Computed values

Ca₂AlF₇ in Pnma by a calculation of Ce³⁺'s light (r²SCAN+U ΔSCF and a learned potential's force constants) => spectral width of each of the two Ce³⁺ luminescence bands at T = 300 K 162 meV
Ca3Ag2Cl8 in R-3m by a calculation of Ce³⁺'s light (PBEsol ΔSCF and a learned potential's force constants) (remark: in a strongly distorted host) => spectral width of each of the two Ce³⁺ luminescence bands at T = 300 K 215 meV